Computed values

tetragonal Co2RhTa (P4/mmm, no. 123) by PBEsol => mean density of states in a window of roughly ±0.2 eV centred on EF 0.848 states/eV per atom, Fermi velocity averaged over the Fermi surface 3.108 10⁵ m/s, intraband plasma frequency ωp (isotropic average) 4.643 eV, free-carrier plasma energy in the ab plane 4.574 eV, c-axis Drude plasma frequency 4.779 eV, ⟨ρλ⟩ (orientational average) 9.618 10⁻¹⁶ Ω m²
tetragonal ordered Ge0.5Si2.5N4 (I-4, no. 82), +1.5% strain along the [110] axis, no transverse cell relaxation by GFN1-xTB (tight binding) => calculated electronic band gap 3.51 eV
cubic Te (Pm-3m, no. 221), biaxial ε∥ = -0.75%, (110) plane by PBE => mean density of states in a window of roughly ±0.2 eV centred on EF 0.582 states/eV per atom, strain energy Es 0.931 meV/atom, half-trace of the in-plane stress tensor (compression negative) -0.533 GPa
orthorhombic NbTa2N3 (Imm2, no. 44) by PBEsol => formation energy -1.37 eV per atom
Sn2PtS5Se (P3m1), -1% uniaxial strain along [0001] by r2SCAN+rVV10 => calculated electronic band gap 0.63 eV
La3Si2 (P4/mbm), -1.5% biaxial strain in the (110) plane by PBE => relative change in the (110) interplanar spacing 1.613 %
tetragonal ZrGeO4 (I-4m2, no. 119), 2 GPa by rigid-ion Morse (force field) (remark: doubtful: it relaxed to a cell whose proportions differ from the given one's by over 8%) => average volume per atom 12.2 Å3/atom; vs experimental value: ZrGeO4 (I41/a) at ambient pressure: volume 10.41 Å³/atom (diffraction)
rhombohedral In2Co3Te2 (R-3m, no. 166) by LDA (remark: doubtful: it includes the strain energy of another functional's geometry) => formation energy 0.11 eV per atom